Simulation summary

Q: What does DFT (PBEsol) give for In7GaP2As6 (Pmm2)?
A: The atomic volume is 26.8 Å3/atom.

Q: What does BEEF-vdW give for In3BP3As (Amm2)?
A: The atomic volume is 23.4 Å3/atom.

Task: estimate the DFT (r2SCAN) result for Zr5Si4 (R-3m, no. 166) ((0001) in-plane biaxial strain of +2.25%).
Answer: atomic volume 20.5 Å3/atom

Q: What does DFT (PBEsol) give for ordered AuGaSe1.5S0.5 (Fmm2, no. 42)?
A: The atomic volume is 31.2 Å3/atom.

Q: What does r²SCAN-L give for Rh2CoAl4 (P4/mmm, no. 123)?
A: The atomic volume is 14.1 Å3/atom.

Task: estimate the DFT (r2SCAN) result for Ba2GeTe3 (P-3m1, no. 164).
Answer: atomic volume 38.1 Å3/atom

Task: estimate the DFT (r2SCAN) result for Cu2CdGeS2Te2 (Ama2, no. 40).
Answer: atomic volume 24.0 Å3/atom

Experiment gives C24H18NPS (P-1) at ambient pressure a volume of 10.67 Å³/atom (293 K, diffraction).
Q: What does r²SCAN+D3(BJ) give for C24H18NPS (P-1) (at 2 GPa)?
A: The atomic volume is 9.1 Å3/atom.

Task: estimate the hybrid DFT (HSE06) result for Cd3Zn3S2Se4 (P3m1, no. 156).
Answer: atomic volume 24.9 Å3/atom

Q: What does DFT (PBEsol) give for La4SeS4 (C2/m, no. 12)?
A: The atomic volume is 28.5 Å3/atom.

Q: What does DFT (r2SCAN) give for Pb4CdS2Se3 (R3m, no. 160) (P = 4 GPa)?
A: The atomic volume is 25.3 Å3/atom.

Q: What does DFT (PBEsol) give for KSe3 (C2, no. 5)?
A: The atomic volume is 31.6 Å3/atom.

Q: What does EAM (force field) give for Ag2Ni (P-3m1, no. 164)?
A: The atomic volume is 15.5 Å3/atom.

Q: What does SevenNet-0 (machine-learned potential) give for ordered Mg0.25Cd0.75O (Cmmm, no. 65) (P2/m ordered phase)?
A: The atomic volume is 12.8 Å3/atom.

Q: What does HISS give for Mn2Cr3GaS8 (R-3m) (remark: not the ground state)?
A: The atomic volume is 18.8 Å3/atom.

Q: What does DFT (PBEsol) give for LiInPb2O6 (P-31m, no. 162)?
A: The atomic volume is 13.1 Å3/atom.

Q: What does hybrid DFT (HSE06) give for ordered Cd0.25Hg0.5Zn0.25S (C2, no. 5)?
A: The atomic volume is 24.2 Å3/atom.

Q: What does DFT (r2SCAN) give for Ca2ZrS2Se2 (I4/mmm, no. 139) (P = 1 GPa)?
A: The atomic volume is 25.6 Å3/atom.

Task: estimate the DFT (r2SCAN) result for GaAl5P4As2 (Cm, no. 8) ((001) in-plane biaxial strain of +2%).
Answer: atomic volume 21.7 Å3/atom

Q: What does DFT (r2SCAN) give for HfMo3W2N6 (P3m1, no. 156)?
A: The atomic volume is 10.3 Å3/atom.

Task: estimate the PET-MAD-S 1.6 (machine-learned potential) result for Cd5Mg2Se7 (R3m, no. 160).
Answer: atomic volume 28.1 Å3/atom

Q: What does DFT (PBEsol) give for Co5Si (P-62m)?
A: The atomic volume is 10.3 Å3/atom.

Task: estimate the PET-MAD-S 1.6 (machine-learned potential) result for ordered Ga0.2Al0.8N (I4/m, no. 87) (under uniaxial strain of -1.5% in the [100] direction).
Answer: atomic volume 8.4 Å3/atom

Q: What does rVV10 give for C24H15AsF6O8S8 (P-1)?
A: The atomic volume is 11.4 Å3/atom.

Q: What does DFT (PBEsol) give for Co2FeSi (Fm-3m, no. 225) (under uniaxial strain of -1.5% in the [111] direction)?
A: The atomic volume is 10.6 Å3/atom.

Task: estimate the DFT (PBEsol) result for VCrAs2 (Pmc2_1, no. 26).
Answer: atomic volume 14.1 Å3/atom

Measurements on unstrained KTlO (C2/m) find a volume of 23.41 Å³/atom (diffraction).
Task: estimate the DFT (r2SCAN) result for KTlO (C2/m) (-0.8% uniaxial strain along [100]).
Answer: atomic volume 23.4 Å3/atom

Task: estimate the PET-MAD-S 1.6 (machine-learned potential) result for Y2Ni2CGe2 (C2/m, no. 12) (P = 12 GPa).
Answer: atomic volume 14.8 Å3/atom

Task: estimate the DFT (PBEsol) result for Ba8Cu3Au3Zn2 (P1, no. 1).
Answer: atomic volume 32.0 Å3/atom

Task: estimate the MACE-MPA-0 (machine-learned potential) result for ordered In0.2Al0.8As0.8Sb0.2 (I-4m2, no. 119) ((001) in-plane biaxial strain of +2.4%).
Answer: atomic volume 26.1 Å3/atom

Task: estimate the MACE-MPA-0 (machine-learned potential) result for Ba2IrPtS6 (Fm-3m, no. 225).
Answer: atomic volume 22.4 Å3/atom

Q: What does PET-MAD-S 1.6+D3(BJ) (machine-learned potential) give for Fr2TiH6 (P-3m1, no. 164)?
A: The atomic volume is 19.0 Å3/atom.